Simulation summary

Within MACE-MPA-0 (machine-learned potential), pyrite-type RhTe₂ (001) (9.6 Å film) is found to have a specific surface energy of 0.47 J/m2.
Zr3C [P6322] was studied in PBEsol, where its formation energy per atom equals -0.41 eV per atom.
Within LDA, the (100) surface of Zr2SiGe [Pmn21] (5.7 Å film) is found to have a work function Φ of 3.99 eV.
Within PBEsol, neutral interstitial Br in trigonal KInBr₂ [P3̄m1] (36-atom cell) is found to have a M_tot per cell of 0.999 Bohr magnetons and a highest spin magnetic moment among all atomic sites of 0.122 Bohr magnetons.
Within PBE, trigonal PtNiCuAl₂ (112̄0) [P3m1] (6.1 Å film) is found to have a DOS near EF (about ±0.2 eV) of 0.454 states/eV per atom.
Within PW91, neutral Li in an interstitial position in chalcopyrite MgSiAs₂ (32-atom cell) is found to have a calculated maximum gap around the Fermi energy of 1.076 eV and a calculated electronic gap between occupied and empty levels of 0.000 eV. Experiment gives undoped MgSiAs2 (I-42d) an optical gap of 1.83 eV (at an unstated temperature).
A Cl atom occupying an O lattice site (next to 1 Ga) in monoclinic Sc₂InGaO₆ [Cm] (1 in 18) was studied in PBE, where its a-axis length equals 11.91 Å, its b-axis lattice constant equals 3.266 Å, its unit-cell edge length c equals 7.322 Å, its average distance from the dopant site to its nearest neighbor equals 2.234 Å and its change in average atomic volume equals 7.865 %.
The (100) surface of Si3C2Ge [I-4m2] (9.8 Å film) was studied in PBEsol+D3(BJ), where its DOS near EF (about ±0.2 eV) equals 0.130 states/eV per atom.